We ran HSEsol on Ag2SrSiTe4 [#121] and found that its magnetic moment is 0.00 μB/atom. When vanadium(II) chloride (VCl2) [#58] is calculated with r2SCAN+rVV10, the largest altermagnetic splitting is 0.05 eV, the mean altermagnetic splitting is 0.009 eV and the lead of the best altermagnetic order over the best other is 0.0 meV per magnetic atom. When Co2La2O3Se2 [#139] (double counting: following, kelvin: 600) is calculated with PBEsol+DMFT at 600 K, paramagnetic, the paramagnet's gap by DMFT is 2.8 eV, the paramagnet's largest lasting local moment along one axis by DMFT is 2.8 μB and the largest instantaneous local moment along one axis by DMFT is 2.86 μB. As measured, Co2La2O3Se2 (I4/mmm) has an optical gap of 1.4 eV (powder, absorption onset). We ran r²SCAN on SnIrSr [#189] and found that its density is 9.51 g/cm³, its energy above competing phases is 116 meV/atom, its cohesive energy is 4.54 eV/atom and its states at Fermi level is 0.46 per eV per atom.